DFT results

crystal  space group  case  method  volume per atom [Å^3/atom]  experiment
BaLa₂Ga₂As₄  No. 2  -  r²SCAN  27.9  -
Sr5CoP4  Cmcm  -  r²SCAN  31.2  -
ZrMoBC  No. 63  -  r²SCAN  11.7  -
Fe₂Sc₂Sb₂O₉  No. 55  -  r2SCAN+U+rVV10  14.2  -
TiGeNbTe₄  No. 2  -  r2SCAN+rVV10  26.3  -
CaIr₂O₅  No. 12  -  r²SCAN  11.5  -
VMoC  No. 18  -  r²SCAN  11.6  -
Cu₄Ge₂Sb₅  No. 143  NM calculation  r2SCAN+rVV10  22.9  -
HfMo₂Mn  No. 129  -  r²SCAN  16.8  -
Li₂CuFeRh₄O₉  No. 8  -  r2SCAN+U  10.7  -
KFeO₂  No. 33  -  r2SCAN+U  16.4  KFeO2 (Pbca): volume = 15.55 Å³/atom (diffraction)
Ga₂B  No. 139  -  r²SCAN  15.4  -
Ca₂NiMoO₆  No. 123  -  r2SCAN+U  11.8  -
Sr5As2S2  C2/m  -  r²SCAN  34.2  -
MgNi2Bi  Fm-3m  -  r2SCAN+rVV10  15.4  -
Pr2B4O8ICl  P1  -  r2SCAN+rVV10  13.9  -